Nb2CSe2 (R-3m), started as C2/m
functional: rVV10
volume: 17.9 Å³ per atom

magnesium copper scandium sulfide (Mg2CuScS4) (Amm2, orthorhombic)
functional: r2SCAN-L
calculated band gap: 0.55 eV

In5Ga2AsSb6 (R3m)
functional: r2SCAN
lattice constant a: 4.509 Å
lattice constant c: 77.39 Å
density: 5.554 g/cm³
mean distance to the nearest neighbour: 2.720 Å

In5B3As5Sb3 (R3m, rhombohedral)
functional: PET-OMAD-S (machine-learned potential)
volume: 24.3 Å³ per atom

Au-Pb-Ga compound Au2PbGa2 (P63/mmc, hexagonal)
functional: HSE06
lowest optical phonon at the zone centre (negative if imaginary): 25.29 cm⁻¹

Ta-W-Mo compound Ta2WMo5 (I4/mmm, tetragonal)
functional: HSE06
calculated band gap: 0.00 eV

Co-Pt-Rh-Al compound CoPtRh3Al3 (P4mm, tetragonal)
functional: HSE06
bulk modulus: 219 GPa

stannite Cu2ZnSiS4, under biaxial strain of +1.6% in the (110) plane
functional: r2SCAN
volume: 18.2 Å³ per atom
measured: unstrained Cu2ZnSiS4 (Pmn21): volume 18.26 Å³/atom (296 K, diffraction)

barium copper aluminum sulfide (BaCu2AlS4) (I-42m, tetragonal)
functional: SevenNet-0 (machine-learned potential)
formation energy: -0.96 eV per atom

scandium manganese silicide (ScMnSi) (Pnma, orthorhombic)
functional: PET-OMat-S (machine-learned potential)
remark: without LO-TO splitting
highest zone-center phonon frequency: 374 cm⁻¹

BaCuSO (Pmmm, orthorhombic), +1.5% [001] uniaxial strain
functional: vdW-DF3-opt2
volume: 20.0 Å³ per atom

hafnium platinum telluride (Hf2PtTe6) (R-3, rhombohedral)
functional: r2SCAN+D3(BJ)
shear modulus (Hill average): 14.08 GPa
Young's modulus (Hill average): 35.78 GPa
elastic constant C11: 67.23 GPa
elastic constant C12: 22.53 GPa
elastic constant C13: 12.06 GPa
elastic constant C33: 29.47 GPa